Q: What does PBEsol give for WMoCo$_6$ (space group P$\bar{6}$m2, #187) (at 2.5 GPa)?
A: The D(E) averaged from about 0.2 eV below to about 0.2 eV above E$_F$ is 0.793 states/eV per atom, the spin polarization ratio near the Fermi energy is -4.53 % and the largest atomic spin magnetic moment is 0.292 μB.

Q: What does PBEsol give for AuCu (space group Amm2, #38)?
A: The D(E) averaged from about 0.2 eV below to about 0.2 eV above E$_F$ is 0.256 states/eV per atom and the ⟨v$_F$⟩ is 11.55 10⁵ m/s.

Q: What does r2SCAN+D4 give for BaSrCuO3 (space group Imm2)?
A: The D(E) averaged from about 0.2 eV below to about 0.2 eV above E$_F$ is 0.115 states/eV per atom.

Q: What does PBEsol give for FeCo$_5$ (space group P2/m, #10) (+1.2% shear strain between [010] and [001])?
A: The D(E) averaged from about 0.2 eV below to about 0.2 eV above E$_F$ is 1.041 states/eV per atom, the spin polarization ratio near the Fermi energy is -65.13 %, the largest atomic spin magnetic moment is 2.436 μB, the strain-induced change in total energy is 0.427 meV per atom and the shearing stress (τ) is 1.086 GPa.

Task: estimate the RPBE result for TiSi$_2$NbC$_4$ (space group P3m1, #156).
Answer: D(E) averaged from about 0.2 eV below to about 0.2 eV above E$_F$ 0.318 states/eV per atom

Q: What does TPSS give for cubic hafnium monoboride?
A: The D(E) averaged from about 0.2 eV below to about 0.2 eV above E$_F$ is 0.550 states/eV per atom and the ⟨v$_F$⟩ is 6.824 10⁵ m/s.

Q: What does PBE give for Fe2AlB2 (space group Cmmm) (-0.8% biaxial strain in the (001) plane)?
A: The D(E) averaged from about 0.2 eV below to about 0.2 eV above E$_F$ is 0.370 states/eV per atom, the spin polarization ratio near the Fermi energy is -2.01 %, the largest atomic spin magnetic moment is 1.375 μB, the strain-induced change in total energy is 1.594 meV per atom and the average in-plane normal stress (+ tensile, − compressive) is -3.627 GPa.
Measurements on unstrained Fe2AlB2 (orthorhombic Fe2AlB2 type, Cmmm) find an ordered moment of 1 μB (powder, for Fe, magnetometry).

Q: What does r2SCAN give for titanium aluminide (TiAl) (space group P$\bar{6}$m2, #187) (-1% biaxial strain in the (0001) plane)?
A: The D(E) averaged from about 0.2 eV below to about 0.2 eV above E$_F$ is 1.041 states/eV per atom and the ⟨v$_F$⟩ is 3.373 10⁵ m/s.